Calculated properties

- Heusler Co2TiAl [Fm-3m]: PBEsol formation energy -0.64 eV atom⁻¹; vs expt.: formation enthalpy -220 kJ/mol (powder, 298 K, high-temperature direct synthesis calorimetry)
- ferroelectric tin thiohypodiphosphate: LAK (remark: it relaxed far from the starting structure) formation energy -0.44 eV atom⁻¹
- MgCr2O4 [Cmcm]: r2SCAN+rVV10 formation energy -2.60 eV atom⁻¹; vs expt.: MgCr2O4 (Fd-3m): formation enthalpy -2.6415 eV/atom (298 K)
- double perovskite Ba₂CoWO₆: r2SCAN+D3 formation energy -2.66 eV atom⁻¹
- hexagonal lutetium manganite [#185]: PBEsol formation energy -2.68 eV atom⁻¹
- monoclinic gallium telluride: revPBE+D3 formation energy -0.29 eV atom⁻¹; vs expt.: formation enthalpy -78 kJ/mol (298 K, calorimetry)
- HfAg [P4/nmm]: r2SCAN+D4 formation energy -0.10 eV atom⁻¹
- Cs₃Nb₂AsSe₁₁ [#9]: revPBE+D3 formation energy -0.69 eV atom⁻¹
- Y2Mo4O15 [P21/c]: HSE06 formation energy -2.45 eV atom⁻¹
- Na2Te [Fm-3m]: revTPSS formation energy -0.99 eV atom⁻¹; vs expt.: formation enthalpy -349.4 kJ/mol, or -1.207 eV/atom (298 K)
- intermetallic HoIr₂ [#227]: HSE06+D3 formation energy -0.91 eV atom⁻¹
- lutetium cobalt boride LuCo₃B₂ [#191]: r2SCANh formation energy -0.35 eV atom⁻¹
- K3B6O10Br [R3m]: HSE06+D3 formation energy -2.51 eV atom⁻¹
- tetrahydroxydiboron [#14]: r2SCANh formation energy -1.43 eV atom⁻¹; vs expt.: H4B2O4 (phase not stated): formation enthalpy -335.6 kcal/mol (single crystal, 298 K, reaction calorimetry)
- zinc-blende aluminum phosphide [#216]: r2SCANh formation energy -0.77 eV atom⁻¹; vs expt.: formation enthalpy -166.5 kJ/mol (single crystal, 298 K)
- half-Heusler yttrium platinum antimonide: rVV10 formation energy -1.15 eV atom⁻¹
- strontium indium arsenide SrIn₂As₂ [#194]: PBE+D3 formation energy -0.60 eV atom⁻¹
- Na2In2SiS6 [Cc]: rVV10 formation energy -0.88 eV atom⁻¹
- palladium hydride [#225]: revTPSS formation energy 0.00 eV atom⁻¹
- cubic dysprosium oxide: LDA formation energy -3.93 eV atom⁻¹; vs expt.: formation enthalpy -3.8619 eV/atom (298 K)
- Heusler Ni₂NbAl: PBE formation energy -0.44 eV atom⁻¹
- pyrite-type nickel diselenide: revPBE+D3 (remark: D3 may have made this false) formation energy -0.33 eV atom⁻¹; vs expt.: formation enthalpy -115.5 kJ/mol, or -0.399 eV/atom (298.15 K, direct reaction calorimetry)
- scheelite-type strontium molybdate [#88]: r2SCAN+D3 formation energy -2.79 eV atom⁻¹; vs expt.: formation enthalpy -370 kcal/mol (298 K)
- ThSi2-type uranium disilicide: r2SCAN+rVV10, corrected for spin-orbit coupling formation energy -0.42 eV atom⁻¹; vs expt.: formation enthalpy -131 kJ/mol (direct-reaction calorimetry)
- AgVO2(IO3)2 [Pccn]: HSE06+D3 formation energy -0.80 eV atom⁻¹
- intermetallic ScAu₂ [#139]: RPBE formation energy -0.81 eV atom⁻¹; vs expt.: formation enthalpy -0.8644 eV/atom (high-temperature direct synthesis calorimetry)
- α-PdSn₂: r2SCAN formation energy -0.32 eV atom⁻¹; vs expt.: formation enthalpy -150 kJ/mol, or -0.518 eV per atom (at 300 K, by direct drop calorimetry)
- CdCl2 [R-3m]: revTPSS (remark: it relaxed far from the starting structure) formation energy -1.12 eV atom⁻¹; vs expt.: formation enthalpy -391 kJ/mol (298 K)
- intermetallic Pd₂In₃ [#164]: BEEF-vdW formation energy -0.43 eV atom⁻¹; vs expt.: formation enthalpy -285 kJ/mol (at 300 K, by direct drop calorimetry)
- CdI2-type magnesium iodide: PBEsol formation energy -1.07 eV atom⁻¹; vs expt.: formation enthalpy -366.9 kJ/mol, or -1.268 eV/atom (hexagonal, 298 K)
- monoclinic perovskite bismuth manganite [#15]: PBE+U formation energy -1.70 eV atom⁻¹
- Be₃Al₂Si₆O₁₈ beryl: revPBE+D3 formation energy -2.72 eV atom⁻¹; vs expt.: formation enthalpy -9007 kJ/mol (beryl, 298 K)